CaVNiAs2 [I-4m2] by PBEsol → elastic stiffness c13 59.23 GPa, elastic stiffness c33 69.83 GPa, elastic stiffness c44 24.45 GPa, largest on-site spin moment 0.968 μB, ν_VRH 0.326, polycrystalline P-wave velocity 4.449 km s⁻¹
HgIn2SnI4 [C2/m] by MACE-MPA-0 (machine-learned potential) → elastic Debye temperature θD 95.96 K
InAl2NP2 [I-4m2], -4.5% uniaxial strain along [001] by r²SCAN → strain-induced change in total energy 8.147 meV per atom, σ_uniaxial (tensile > 0) -3.098 GPa
LaNi2Ga [P6_3/mmc] by HSE06 → electronic density of states near the Fermi level (within about 0.2 eV) 0.516 states/eV per atom
α-Bi2SeO5, +4.5% isotropic strain within the (001) plane by LDA → calculated E_gap 2.80 eV
PtNiCu6 [P4/mmm] by HSE06 → electronic density of states near the Fermi level (within about 0.2 eV) 0.304 states/eV per atom
Mg2CaI6 [C2/m] by LDA (remark: doubtful) → electron effective mass 0.68 mₑ
ordered Cd0.2Zn0.8O [R3m] by HSE06 → lowest ω_opt(Γ) (< 0 if imaginary) 42.44 cm^-1
Sc4Te3 [R-3m] by rVV10 → electronic density of states near the Fermi level (within about 0.2 eV) 0.844 states/eV per atom, Voigt–Reuss–Hill shear modulus 29.38 GPa, aggregate Young's modulus Y (VRH) 75.40 GPa, elastic stiffness c11 95.35 GPa, elastic stiffness c12 26.50 GPa, elastic stiffness c13 47.56 GPa
ordered In0.8Ga0.2P0.6As0.4 [R3m], ε_[11-20] = -1.5%, uniaxial by HSE06 → calculated E_gap 0.66 eV
MgZnTe2 [R3m], +1.5% biaxial strain in the (0001) plane by PBEsol on HSE06 bands + spin-orbit coupling (remark: doubtful) → 300 K electron mobility averaged over x, y and z 615.9 cm² V⁻¹ s⁻¹, 300 K electron mobility averaged within the strain plane 675.8 cm² V⁻¹ s⁻¹, electron mobility perpendicular to the strained plane at 300 K 496.1 cm² V⁻¹ s⁻¹, orientation-averaged mobility of holes at 300 K 67.92 cm² V⁻¹ s⁻¹, μp (∥ strained plane, avg., 300 K) 46.59 cm² V⁻¹ s⁻¹, μh,⊥ (⊥ to strained plane, T = 300 K) 110.6 cm² V⁻¹ s⁻¹
Ca3As2P [P-62m] by r²SCAN+D3(BJ) (remark: doubtful: it includes the strain energy of another functional's geometry) → formation energy -1.30 eV per atom
ordered PtAs0.5P1.5 [P2_1] by PBEsol → polycrystalline transverse sound velocity 3.462 km s⁻¹, elastic Debye temperature θD 453.7 K
LiTlCl2 [Cmcm] by r²SCAN+rVV10+SOC → formation energy -1.60 eV per atom
ordered Sn0.5Ge0.5S0.75Te0.25 [Pm] by rVV10 → direction-averaged hole mass mh (harmonic mean) 0.957 mₑ, Voigt–Reuss–Hill shear modulus 16.23 GPa, aggregate Young's modulus Y (VRH) 40.82 GPa, ω_max(Γ) of the simulation cell 282.9 cm^-1, ν_VRH 0.257
B19 VPt [Pmma] by r²SCAN+SOC → formation energy -0.60 eV per atom
LaCu2Zn2 [I4/mmm], +1% isotropic strain within the (110) plane by r²SCAN+D3(BJ) → V/N 17.7 Å3/atom
AlB2-type VB2 [P6/mmm], +4.5% shear strain between [0001] and [1-100] by r²SCAN (remark: without LO-TO splitting) → highest optical phonon frequency at Γ 937 cm^-1
BaIn2O4 [Fd-3m], at 4.5 GPa by PBEsol → lowest ω_opt(Γ) (< 0 if imaginary) 91.06 cm^-1, average high-frequency dielectric constant 4.383, directionally averaged long-wavelength refractive index 2.093, linear birefringence (e-ray index minus o-ray index) 0.000
NaNiO2 [P2_1/c], +1.5% [100]/[010] shear strain by vdW-DF-C09 → magnetization M 0.25 μB per atom
LaAlO3 [Imma] by HSE06 → calculated E_gap 5.22 eV [expt.: LaAlO3 (rhombohedral perovskite, R-3c): band gap 5.5 eV (single crystal, 300 K, VUV optical absorption)]
ZnAl2O4 spinel [Fd-3m], -1.5% uniaxial strain along [110] by HSE06 → calculated lowest direct bandgap 5.973 eV, strain-induced change in total energy 2.010 meV per atom, σ_uniaxial (tensile > 0) -4.580 GPa
Rb3YI6 [R-3] by r²SCAN → calculated density 3.574 g/cm3, average nearest-neighbor distance ⟨dNN⟩ 3.230 Å, length of lattice vector a 9.188 Å, length of lattice vector c 21.10 Å, avg. 1NN shell distance (I site) 3.040 Å
WC-type MoC, +3% biaxial strain in (10-10), no Poisson relaxation by r²SCAN → lowest ω_opt(Γ) (< 0 if imaginary) 403.7 cm^-1
KOsF6 [R-3] by SevenNet-0 (machine-learned potential) → formation energy -2.11 eV per atom
NiIn6 [P4/mmm] by PBEsol → calculated E_gap 0.00 eV
ordered In0.2Al0.8P [I-4] by PBEsol → directionally averaged long-wavelength refractive index 2.965
Cs2Cd2SSe2 [C2/m], -1% isotropic strain within the (100) plane by SevenNet-0+D3(BJ) (machine-learned potential) → lowest ω_opt(Γ) (< 0 if imaginary) 33.60 cm^-1
chalcopyrite ZnSnN2 [I-42d] by r²SCAN → V/N 13.5 Å3/atom
MgZnGa [F-43m] by PBEsol → elastic Debye temperature θD 300.2 K
MgCd4Se5 [I-4] by PBEsol (remark: doubtful) → static relative permittivity 10.2
3R-AgGaO2 by LAK → calculated lowest direct bandgap 2.325 eV [expt.: AgGaO2 (Pna21): band gap 2.2 eV (powder)]